DFT results

SiO2 (silica) (space group P3221), P = 9 GPa
functional: PBEsol
density: 3.081 g/cm³
mean distance to the nearest neighbour: 1.612 Å
shortest distance from Si to another atom: 1.612 Å
experiment: SiO2 (α-quartz (low quartz), P3121) at ambient pressure: density = 2.65 g/cm³

TiS2 (space group P-3m1), -1.5% biaxial strain in the (0001) plane
functional: LDA (VWN)
density of states within about 0.2 eV of the Fermi level: 0.228 states/eV per atom
mean Fermi velocity: 3.949 10⁵ m/s

Ta2O5 (space group Cmmm), +1.5% shear strain between [010] and [100]
functional: LDA
calculated band gap: 2.1 eV
experiment: unstrained Ta2O5 (phase not stated): band gap = 4.0 eV (approximate)

Ta3WSi4C8 (space group I-4m2)
functional: PET-OMAD-S (machine-learned potential)
bulk modulus: 210 GPa

Co5PdGe2Si (space group Amm2), at 3 GPa
functional: TPSS
density of states within about 0.2 eV of the Fermi level: 0.676 states/eV per atom
spin polarisation near the Fermi level: -39.08 %
largest spin moment on one atom: 1.013 μB

TiCo2Al2 (space group I4mm), uniaxial strain ε = -1% along [100]
functional: PBEsol
lattice constant c: 15.93 Å
density: 5.881 g/cm³
mean distance to the nearest neighbour: 2.461 Å
shortest distance from Ti to its first shell of neighbours: 2.506 Å
longest distance from Ti to its first shell of neighbours: 3.026 Å
mean transverse strain: 0.348 %

Ti3Nb2N5 (space group R-3m), shear strain of +1.2% between the [11-20] and [0001] directions
functional: LDA
density of states within about 0.2 eV of the Fermi level: 0.412 states/eV per atom
energy relative to the unstrained cell: 1.053 meV/atom
shear stress: 2.914 GPa

Ge2SSe (space group P21/m), uniaxial strain ε = -1.6% along [100]
functional: GLLB-SC
hole mass (harmonic mean over directions): 0.474 m_e

Hf2VC3 (space group P21/m)
functional: PET-OMat-S (machine-learned potential)
energy of formation: -0.7 eV/atom

Ca3SeTe2 (space group P-6m2)
functional: PBEsol+D3(BJ)
calculated smallest direct gap: 2.329 eV

Ga2CS (space group R3m)
functional: vdW-DF2
energy of formation: -0.1 eV/atom

SnGeSe2 (space group P4/mmm)
functional: MACE-MPA-0 (machine-learned potential)
volume: 25 Å³/atom

CsRbCl2 (space group P4/mmm), under biaxial strain of +1% in the (001) plane
functional: RPBE
mean electron mass: 0.38 m_e

Ge3Sn2C3 (space group P3m1)
functional: PBEsol
density: 6.425 g/cm³
mean distance to the nearest neighbour: 2.049 Å
lattice constant a: 2.970 Å
lattice constant c: 16.63 Å
mean distance from the Sn site to its first shell of neighbours: 2.772 Å

Na2HgO2 (space group I4/mmm), +2.4% biaxial strain in the (001) plane, other dimensions held
functional: GLLB-SC
remark: doubtful
hole mass (harmonic mean over directions): 2.777 m_e

KMgBi (space group P4/nmm)
functional: PBE
calculated band gap: 0.5 eV
experiment: band gap = 0.02 eV (single crystal, 5.2 K, scanning tunnelling spectroscopy)

Hg2SeTe (space group P4/mmm)
functional: PBE
density of states within about 0.2 eV of the Fermi level: 0.537 states/eV per atom
mean Fermi velocity: 6.897 10⁵ m/s

gamma-CuBr (space group F-43m), +1% uniaxial strain along [111]
functional: PBE+D3(BJ)
volume: 23 Å³/atom
experiment: unstrained CuBr (F-43m): volume = 23.03 Å³/atom (diffraction)

InAlBN3 (space group Cmcm)
functional: PBE0@PBE
calculated smallest direct gap: 2.973 eV

ilmenite-type MgGeO3 (space group R-3), at 3 GPa
functional: HSE06@PBE
calculated smallest direct gap: 5.989 eV
experiment: MgGeO3 (Pbca) at ambient pressure: optical gap = 5.68 eV (polycrystal, 295 K, diffuse reflectance)

Al3B3N4P2 (space group Amm2)
functional: PET-OMat-S (machine-learned potential)
remark: doubtful: it includes the strain energy of another functional's geometry
energy of formation: -0.5 eV/atom

LiCo3Fe3Ge4 (space group R3m)
functional: PET-OMat-S (machine-learned potential)
shear modulus (Hill average): 69.47 GPa
Young's modulus (Hill average): 178.4 GPa
elastic constant C11: 252.3 GPa
elastic constant C12: 98.88 GPa
elastic constant C13: 68.05 GPa
elastic constant C33: 265.9 GPa

In2GaAlSb4 (space group R3m), uniaxial strain ε = -0.5% along [11-20]
functional: PBE
lattice constant c: 44.62 Å
density: 5.088 g/cm³
mean distance to the nearest neighbour: 2.739 Å
shortest distance from Sb to its first shell of neighbours: 2.692 Å
longest distance from Sb to its first shell of neighbours: 2.870 Å

PbHg6Te7 (space group R3m)
functional: MACE-MPA-0 (machine-learned potential)
volume: 39 Å³/atom

sellaite (magnesium fluoride)
functional: GLLB-SC
hole mass (harmonic mean over directions): 1.209 m_e

TiPtS4 (space group P-3m1)
functional: PBE+D3(BJ)
lowest optical phonon at the zone centre (negative if imaginary): 46.41 cm⁻¹

Cu2CdZrSe4 (space group I-42m)
functional: SevenNet-l3i5 (machine-learned potential)
shear modulus (Hill average): 11.07 GPa
Young's modulus (Hill average): 31.08 GPa
elastic constant C11: 59.44 GPa
elastic constant C12: 51.27 GPa
elastic constant C13: 48.27 GPa
elastic constant C33: 68.02 GPa

thorianite (thorium dioxide), under biaxial strain of -2% in the (001) plane
functional: r2SCANh+SOC
calculated band gap: 5.8 eV
experiment: unstrained ThO2 (fluorite (cubic), Fm-3m): band gap = 5.4 eV (single crystal, spectroscopic ellipsometry)

Sn4Se5S3 (space group Cm), Cm order with 58% unlike pairs
functional: PET-MAD-S 1.6+D3(BJ) (machine-learned potential)
volume: 25 Å³/atom

ScIn2N3 (space group P3m1)
functional: PW91
remark: doubtful
hole mass (harmonic mean over directions): 0.727 m_e

LaYO3 (space group C2/m), -1% biaxial strain in the (001) plane
functional: PBEsol
remark: doubtful
mean electron mass: 1.29 m_e

TaWCo6 (space group P-6m2)
functional: LDA
lowest optical phonon at the zone centre (negative if imaginary): 116.6 cm⁻¹